{"compound": "GeSi₅", "space_group": "Imm2, No. 44", "method": "PET-OMAD-S (machine-learned potential)", "average volume per atom [Å³/atom]": 20}
{"compound": "AgCuBr₂", "space_group": "R3m, No. 160", "system": "uniaxial [0001] strain of +2.25%", "method": "revPBE", "average volume per atom [Å³/atom]": 29}
{"compound": "Cs₃Mn₂CrF₁₂", "space_group": "Amm2, No. 38", "method": "PET-OMat-S (machine-learned potential)", "average volume per atom [Å³/atom]": 19}
{"compound": "GeSi2N4", "space_group": "R3m", "system": "at 10 GPa", "method": "GFN1-xTB (tight binding)", "average volume per atom [Å³/atom]": 9}
{"compound": "Cr₃AgN", "space_group": "P-4m2, No. 115", "method": "PET-OMat-S (machine-learned potential)", "remark": "doubtful", "average volume per atom [Å³/atom]": 12}
{"compound": "VIrSb", "space_group": "Pbca", "method": "DFT-PBE", "average volume per atom [Å³/atom]": 18}
{"compound": "Sr₂ZrNbO₆", "space_group": "P4/m, No. 83", "method": "MACE-MPA-0 (machine-learned potential)", "average volume per atom [Å³/atom]": 14}
{"compound": "rock-salt ZrN", "space_group": "Fm-3m", "system": "-2.4% uniaxial strain along [110]", "method": "DFT-r2SCAN", "average volume per atom [Å³/atom]": 12, "experiment": "unstrained ZrN (Fm-3m): volume = 11.99 Å³/atom (diffraction)"}
{"compound": "Fe3CoPdNi", "space_group": "Cm", "method": "SevenNet-l3i5 (machine-learned potential)", "average volume per atom [Å³/atom]": 12}
{"compound": "HfSnSe₄", "space_group": "R-3m, No. 166", "method": "DFT-PBEsol", "average volume per atom [Å³/atom]": 24}
{"compound": "Sc₂YAlO₆", "space_group": "P-6m2, No. 187", "method": "SevenNet-0 (machine-learned potential)", "average volume per atom [Å³/atom]": 13}
{"compound": "AlBAs₂", "space_group": "P-4m2, No. 115", "method": "DFT-PBE", "average volume per atom [Å³/atom]": 19}
{"compound": "Mg₂AuAg", "space_group": "Fm-3m, No. 225", "system": "+3% isotropic strain within the (111) plane", "method": "DFT-PBE", "average volume per atom [Å³/atom]": 19}
{"compound": "δ-MoN", "space_group": "P6₃mc, No. 186", "system": "uniaxial [0001] strain of -1%", "method": "DFT-PBE", "average volume per atom [Å³/atom]": 10, "experiment": "unstrained MoN (P63mc): volume = 10.01 Å³/atom (diffraction)"}
{"compound": "SnHfO₄", "space_group": "Cmmm, No. 65", "method": "DFT-r2SCAN", "average volume per atom [Å³/atom]": 12}
{"compound": "ordered Rb₀.₅Li₀.₅TaO₃", "space_group": "Fm-3m, No. 225", "system": "pressurized to 5 GPa", "method": "DFT-PBEsol", "average volume per atom [Å³/atom]": 12}
{"compound": "RhAl₃", "space_group": "P-6m2, No. 187", "method": "MACE-MPA-0 (machine-learned potential)", "average volume per atom [Å³/atom]": 15}
{"compound": "Pb2NCl", "space_group": "R-3m", "method": "DFT-PBE", "average volume per atom [Å³/atom]": 23}
{"compound": "GaAl4P3As2", "space_group": "Imm2", "method": "DFT-PBE", "average volume per atom [Å³/atom]": 22}
{"compound": "Ge2InGaTe5", "space_group": "P3m1", "method": "rev-vdW-DF2", "average volume per atom [Å³/atom]": 28}
{"compound": "AgGaSeTe", "space_group": "P4/mmm, No. 123", "method": "DFT-r2SCAN", "average volume per atom [Å³/atom]": 23}
{"compound": "Ruddlesden–Popper Sr₄Ti₃O₁₀", "system": "uniaxial [100] strain of -1.6%", "method": "rigid-ion Morse (force field)", "average volume per atom [Å³/atom]": 13}
{"compound": "NaNSe₂", "space_group": "Imm2, No. 44", "method": "DFT-PBE", "average volume per atom [Å³/atom]": 29}
{"compound": "AlP2N3", "space_group": "Fmm2", "method": "r2SCAN+rVV10", "average volume per atom [Å³/atom]": 11}